Computed values

Q: What does r2SCAN give for Ba$_{6}$W$_{3}$O$_{14}$ (P3)?
A: The average volume per atom is 18.2 Å3/atom.

Task: estimate the PET-MAD-S 1.6 (machine-learned potential) result for HfTiPd$_{2}$Ni$_{2}$Al$_{2}$ (Pmn2$_{1}$) (under biaxial strain of -1% in the (001) plane).
Answer: average volume per atom 14.5 Å3/atom

Task: estimate the HISS result for Cu$_{6}$AlGe (P4/mmm).
Answer: average volume per atom 12.5 Å3/atom

Task: estimate the MACE-MPA-0 (machine-learned potential) result for Cr$_{8}$Ru (I4/mmm) (under biaxial strain of +3% in the (001) plane).
Answer: average volume per atom 12.6 Å3/atom

Q: What does rSCAN give for InAl4P4As (I-4)?
A: The average volume per atom is 21.8 Å3/atom.

Task: estimate the HSE06 result for TiSb3P (Pm) (+1% uniaxial strain along [010]).
Answer: average volume per atom 23.7 Å3/atom

Q: What does r2SCAN give for hemusite (Cu$_{6}$SnMoS$_{8}$)?
A: The average volume per atom is 19.6 Å3/atom.

Q: What does PET-MAD-S 1.6 (machine-learned potential) give for Ga$_{3}$Al$_{4}$P$_{6}$As (R3m)?
A: The average volume per atom is 20.7 Å3/atom.

Q: What does r²SCAN+rVV10 give for Ti5Ir6Al (Immm)?
A: The average volume per atom is 14.5 Å3/atom.

Task: estimate the SevenNet-l3i5 (machine-learned potential) result for BaSrMgGa$_{2}$As$_{4}$ (Cm).
Answer: average volume per atom 25.4 Å3/atom

Task: estimate the PBEsol result for Ag$_{2}$In$_{5}$ (C2/m).
Answer: average volume per atom 22.4 Å3/atom

Q: What does PBEsol give for V$_{3}$Cr$_{3}$Sb$_{2}$ (R32) (under 20 GPa pressure)?
A: The average volume per atom is 12.7 Å3/atom.

Task: estimate the PET-OMat-S+D3(BJ) (machine-learned potential) result for carbonyl sulphide (R3m) (under biaxial strain of -1% in the (10$\bar{1}$0) plane).
Answer: average volume per atom 21.0 Å3/atom

Task: estimate the MACE-MPA-0 (machine-learned potential) result for Nb$_{3}$B$_{2}$ (P4/mbm).
Answer: average volume per atom 12.8 Å3/atom

Task: estimate the MACE-MPA-0+D3(BJ) (machine-learned potential) result for ilmenite-type zinc metasilicate (R$\bar{3}$).
Answer: average volume per atom 9.1 Å3/atom
Experimentally, ZnSiO3 (C2/c) has a volume of 11.05 Å³/atom (diffraction).

Task: estimate the PET-OMat-S (machine-learned potential) result for Al$_{2}$W$_{2}$O$_{7}$ (C2/m) (remark: doubtful: it relaxed to a cell whose proportions differ from the given one's by over 8%).
Answer: average volume per atom 12.0 Å3/atom

Task: estimate the PET-OMAD-S (machine-learned potential) result for Ti$_{2}$BiSb$_{3}$ (Fmm2) (under biaxial strain of +1% in the (001) plane).
Answer: average volume per atom 22.0 Å3/atom

Task: estimate the HSE06 result for scandium sesquiselenide (Fddd) (under biaxial strain of -1% in the (001) plane).
Answer: average volume per atom 23.9 Å3/atom

Task: estimate the OFR2 result for ScTiPd$_{6}$ (P4/mmm) (under biaxial strain of -1% in the (001) plane).
Answer: average volume per atom 14.8 Å3/atom

Task: estimate the rev-vdW-DF2 result for Sn$_{2}$ZrSe$_{5}$Te (P3m1).
Answer: average volume per atom 26.9 Å3/atom

Task: estimate the AM05 result for BaNbS$_{3}$ (Pm$\bar{3}$m) (under biaxial strain of +0.5% in the (001) plane).
Answer: average volume per atom 22.9 Å3/atom

Q: What does PET-OMat-S (machine-learned potential) give for In2GeS (Pmn21)?
A: The average volume per atom is 29.2 Å3/atom.

Task: estimate the BEEF-vdW result for Cs$_{2}$ZnSi (Cmcm) (under biaxial strain of -3% in the (001) plane).
Answer: average volume per atom 39.1 Å3/atom

Q: What does r²SCAN+D3(BJ) give for C$_{16}$H$_{4}$Cl$_{4}$N$_{4}$ (P$\bar{1}$) (under 6 GPa pressure)?
A: The average volume per atom is 10.1 Å3/atom.
Experiment gives C16H4Cl4N4 (P-1) at ambient pressure a volume of 12.89 Å³/atom (296 K, diffraction).

Q: What does r²SCAN+D3(BJ) give for In$_{2}$Ga$_{2}$SSe$_{5}$ (P$\bar{3}$m1)?
A: The average volume per atom is 23.5 Å3/atom.

Q: What does r2SCAN give for MgTaRuCu (F$\bar{4}$3m)?
A: The average volume per atom is 15.0 Å3/atom.

Task: estimate the r²SCAN+D3(BJ) result for C$_{2}$H$_{8}$FN$_{4}$O$_{4}$P (Cc) (under 4.5 GPa pressure).
Answer: average volume per atom 7.7 Å3/atom
As measured, C2H8FN4O4P (Cc) at ambient pressure has a volume of 9.40 Å³/atom (120 K, diffraction).

Task: estimate the r2SCAN result for HfMo$_{7}$ (P4/mmm).
Answer: average volume per atom 16.2 Å3/atom

Q: What does HSE06 give for LaYbSe$_{2}$S (Cmc2$_{1}$)?
A: The average volume per atom is 25.7 Å3/atom.

Q: What does r2SCAN give for CaZn3In (I4mm) (-1% biaxial strain in the (100) plane)?
A: The average volume per atom is 20.5 Å3/atom.

Q: What does SevenNet-l3i5 (machine-learned potential) give for MoMnIrGe (F-43m) (-2% uniaxial strain along [001])?
A: The average volume per atom is 14.1 Å3/atom.

Q: What does HSE06 give for Co$_{2}$AuCuSn$_{4}$ (P$\bar{3}$m1)?
A: The average volume per atom is 18.3 Å3/atom.